{"compound": "LaZr2Pd2", "space_group": "I4/mmm", "method": "PBEsol+SOC", "calculated band gap [eV]": 0.00}
{"compound": "HfCrCu6", "space_group": "P4/mmm, tetragonal", "system": "1 + 1 superlattice", "method": "DFT-PBEsol", "formation energy [eV per atom]": 0.19}
{"compound": "Ta3Rh", "space_group": "Pm-3n, cubic", "method": "r2SCAN+SOC", "density of states within about 0.4 eV of the Fermi level [states/eV per atom]": 0.599}
{"compound": "HfTiCr4", "space_group": "F-43m, cubic", "system": "1 + 1 superlattice", "method": "DFT-HSE06", "formation energy [eV per atom]": 0.66}
{"compound": "LaLuO3", "space_group": "P2/c, monoclinic", "system": "2 + 2 superlattice", "method": "DFT-HSE06", "formation energy [eV per atom]": -3.54}
{"compound": "VAgAu", "space_group": "C2/m, monoclinic", "system": "2 + 2 superlattice", "method": "LAK", "density of states within about 0.4 eV of the Fermi level [states/eV per atom]": 0.539}
{"compound": "LaCoCuSi2", "space_group": "P4/nmm", "method": "LAK", "density of states within about 0.4 eV of the Fermi level [states/eV per atom]": 0.601}
{"compound": "lithium niobate-type ZnGeO3", "method": "DFT-r2SCAN", "formation energy [eV per atom]": -1.73}
{"compound": "CaCuSb", "space_group": "F-43m, cubic", "method": "WC", "density of states within about 0.4 eV of the Fermi level [states/eV per atom]": 0.081}
{"compound": "LuNbCo4", "space_group": "F-43m, cubic", "method": "DFT (LDA)", "density of states within about 0.4 eV of the Fermi level [states/eV per atom]": 1.258}
{"compound": "Pb2CdHgS3Se", "space_group": "R3m, rhombohedral", "system": "2 + 2 superlattice", "method": "DFT-PBEsol", "volume [Å³ per atom]": 23.4}
{"compound": "phi-AgIn2", "space_group": "I4/mcm", "method": "PET-MAD-S 1.6 (machine-learned potential)", "formation energy [eV per atom]": -0.04}
{"compound": "Hf2NiCu3Ga2", "space_group": "P3m1, trigonal", "method": "DFT-r2SCAN", "density [g/cm³]": 10.59, "mean distance to the nearest neighbour [Å]": 2.516, "lattice constant a [Å]": 4.128, "lattice constant c [Å]": 7.923, "mean distance from Ga to its 6 nearest neighbours [Å]": 2.486}
{"compound": "rhombohedral BaTiO3", "space_group": "R3m", "experimental value": "a = 5.656, c = 6.953 Å (diffraction); BaTiO3 (P4mm): density = 5.9 g/cm³ (single crystal, given as specific gravity)", "method": "DFT-HSE06", "lattice constant a [Å]": 5.662, "lattice constant c [Å]": 6.978, "density [g/cm³]": 5.995, "mean distance to the nearest neighbour [Å]": 2.043, "mean distance from Ti to its 6 nearest neighbours [Å]": 2.012}
{"compound": "Ni2AsSe2", "system": "2D slab", "method": "PBEsol+DMFT", "largest lasting moment of a d shell in the paramagnet [μB]": 0.064, "largest instantaneous moment of a d shell [μB]": 1.041, "mass enhancement of the quasiparticles": 1.165}
{"compound": "HfVNi2Ge2", "space_group": "Pmm2", "system": "2 + 2 superlattice", "method": "PET-OMat-S (machine-learned potential)", "formation energy [eV per atom]": -0.42}
{"compound": "InAl2GaAs2Sb2", "space_group": "P1, triclinic", "method": "PET-OMat-S (machine-learned potential)", "volume [Å³ per atom]": 28.1}
{"compound": "TaNbMo2C2", "space_group": "P3m1, trigonal", "method": "DFT (LDA)", "calculated band gap [eV]": 0.00}
{"compound": "NaLiTi2S4", "space_group": "P2/m", "system": "1 + 1 superlattice", "method": "DFT-r2SCAN", "density [g/cm³]": 3.074, "mean distance to the nearest neighbour [Å]": 2.522, "lattice constant a [Å]": 6.037, "lattice constant b [Å]": 3.479, "lattice constant c [Å]": 6.529, "β of the conventional cell [°]": 90.09}
{"compound": "LaScZr2P4", "space_group": "P2/m, monoclinic", "system": "1 + 1 superlattice", "method": "DFT-PBEsol", "volume [Å³ per atom]": 19.9}
{"compound": "Hf2TaNbCr8", "space_group": "P-4m2", "system": "2 + 2 superlattice", "method": "DFT-r2SCAN", "calculated band gap [eV]": 0.00}
{"compound": "ScAgCdP2", "space_group": "P3m1", "method": "DFT-HSE06", "hole mass (harmonic mean over directions) [m_e]": 0.205}
{"compound": "LiAuP2", "space_group": "Cc", "method": "DFT-r2SCAN", "hole mass (harmonic mean over directions) [m_e]": 0.329}
{"compound": "Ti2In2N", "space_group": "R-3m, rhombohedral", "method": "DFT-r2SCAN", "volume [Å³ per atom]": 16.5}